Calculated properties

formula; space group; case; method; result; experimental value
Sr5Tl3; I4/mcm; -; r2SCAN meta-GGA; cell volume per atom 39 Å³/atom; -
Rb3AlF6; I4/m; -; r2SCAN meta-GGA; net magnetization 0.0 μB per atom; -
Ca2N3Ta; C2/m, monoclinic; -; DFT (PBE); calculated smallest direct gap 1.42 eV; -
MoO3; Pm, monoclinic; -; HSE06 hybrid DFT; calculated smallest direct gap 1.83 eV; MoO3 (orthorhombic alpha-MoO3, Pnma): smallest direct gap 3.2 eV (nanostructure, diffuse reflectance spectroscopy)
LiGa2IBr6; C2; -; r2SCAN+rVV10; cell volume per atom 36 Å³/atom; -
Cs2F6FeK double perovskite; -; -; r2SCAN+U; "crystal density 4.26 g/cm³; energy above the lowest-energy combination of other phases -58 meV/atom"; -
O9Re2Sr3; R-3m, rhombohedral; -; r2SCAN meta-GGA; "crystal density 7.33 g/cm³; cohesive energy 5.79 eV atom⁻¹; DOS(E_F) 0.328 per eV per atom"; -
wurtzite MnO; P63mc, hexagonal; -; r2SCAN meta-GGA; "highest hole effective mass in any crystal direction 25.23 m₀; m*_DOS,h 14.98 m₀; energy separation to the next band at the valence band maximum 0.11 eV; smallest energy separation to the next band among states near the valence band maximum 0.00 eV"; -
CoCsF6K2; P-1, triclinic; -; r2SCAN+U; cell volume per atom 17 Å³/atom; -
Cu3HfNaSe4; P-43m, cubic; -; r2SCAN meta-GGA; "crystal density 5.56 g/cm³; energy above the lowest-energy combination of other phases 85 meV/atom; cohesive energy 4.04 eV atom⁻¹"; -
FeNa4O3; Pmmn, orthorhombic; -; r2SCAN meta-GGA; cell volume per atom 16 Å³/atom; FeNa4O3 (Cc): volume 14.99 Å³/atom (diffraction)
Mn7O12; P-1, triclinic; -; DFT (PBE); net magnetization 0.0 μB per atom; -
chalcopyrite GaLiTe2; I-42d, tetragonal; -; r2SCAN+D4; "crystal density 4.66 g/cm³; energy above the lowest-energy combination of other phases -24 meV/atom"; -
B2ClLaO4; P-1, triclinic; -; HSE06 hybrid DFT; calculated smallest direct gap 6.66 eV; -
BeGeTa; P63/mmc, hexagonal; -; r2SCAN meta-GGA; bulk modulus B 177 GPa; -
ordered Cs0.5Rb0.5PdF3; Fm-3m, cubic; -; r2SCAN meta-GGA; enthalpy of formation -2.1 eV atom⁻¹; -
BiNa2Tl5; I4/mmm, tetragonal; -; r2SCAN meta-GGA; net magnetization 0.0 μB per atom; -
Sr2InTaO6; P21/c; -; r2SCAN meta-GGA; cell volume per atom 14 Å³/atom; volume 13.35 Å³/atom (diffraction)
CuNaNb2S4; P2/m, monoclinic; -; r2SCAN meta-GGA; "crystal density 4.87 g/cm³; cohesive energy 4.91 eV atom⁻¹"; -
Cl6CsMoNi; P-6m2, hexagonal; -; r2SCAN+U+rVV10; cell volume per atom 30 Å³/atom; -
AlLi2RhS4; P21/m, monoclinic; -; HSE06 hybrid DFT; calculated smallest direct gap 1.34 eV; -
KIrS2; R-3m; -; DFT (PBE); "crystal density 6.02 g/cm³; energy above the lowest-energy combination of other phases -78 meV/atom; cohesive energy 4.30 eV atom⁻¹"; -
LaNiO3; Pnma, orthorhombic; double counting: following, kelvin: 600; PBEsol+DMFT at 600 K; minimum of the magnetic-ion character at the VBM and at the CBM (DMFT, 0 if gapless or if the gap is set by a wide band) 0.0 %; -
F8La2Sr; P4/mmm, tetragonal; -; r2SCANh; net magnetization 0.0 μB per atom; -